orthorhombic yttrium orthoaluminate by AFQMC on the volume (with the RPA's size correction) → V_AFQMC 10.21 Å^3/atom, auxiliary-field quantum Monte Carlo correction to the volume 0.3 %, bulk modulus K calculated with AFQMC 209 GPa [observed: bulk modulus = 192 GPa; YAlO3 (P63/mmc): volume = 12.34 Å³/atom (diffraction)]
monoclinic TiAl6Li3Cs5F30 (Cm, #8), start: HSE06 by GW (G0W0@HSE06) → computed E_gap 10.32 eV
monoclinic TiScTl2Te4 (P2/m, #10), double counting: fixed, kelvin: 600 by PBEsol+DMFT at 600 K with a fixed double counting, paramagnetic → paramagnetic DMFT band gap 0.0 eV, mass enhancement m*/m from DFT+DMFT 1.70, linear specific-heat coefficient γ (DMFT, per f.u.) 24.1 mJ/(mol K²), maximum persistent local moment μ_loc (one Cartesian component, paramagnetic DMFT) 0.80 μB, max. local √⟨m_z²⟩ (DMFT) 1.65 μB
IrO2 (Pnma) by r2SCAN meta-GGA → density ρ 10.36 g cm⁻³, cohesive energy Ec 5.05 eV/atom, Fermi-level density of states 0.423 per eV per atom [observed: IrO2 (P42/mnm): density = 11.7 g/cm³; IrO2 (tetragonal, P42/mnm): cohesive energy = 4.6736 eV per atom (0 K)]
tetragonal FeNb2 (I41/amd, #141) by r2SCAN meta-GGA → average volume per atom 16.2 Å^3/atom
trigonal PdAs2S4 (P-3m1, #164) by r²SCAN+rVV10 → magnetic moment per atom 0.00 Bohr magnetons per atom
rhombohedral InMgN (R-3m, #166) by r2SCAN meta-GGA → magnetic moment per atom 0.00 Bohr magnetons per atom
monoclinic Cr5La5O14 (C2/c, #15) by HSE06 hybrid DFT → average volume per atom 12.1 Å^3/atom
orthorhombic ordered Ta0.5Nb0.5Ir4 (Amm2, #38) by revTPSS → magnetic moment per atom 0.00 Bohr magnetons per atom
rhombohedral Sb2PoTe2 (R-3m, #166) by r²SCAN+rVV10 → modulus of rigidity (G) 20 GPa, modulus of elasticity in tension 50 GPa
ZnGa2HfS6 (C2/m) by r2SCAN meta-GGA → magnetic moment per atom 0.00 Bohr magnetons per atom
monoclinic RuBiO4 (P2/c, #13) by r2SCAN meta-GGA → largest site-resolved magnetic moment 1.27 μB, saturation magnetic polarisation Js 0.00 T, energy advantage of parallel spin alignment over the best alternative arrangement -236 meV per magnetic atom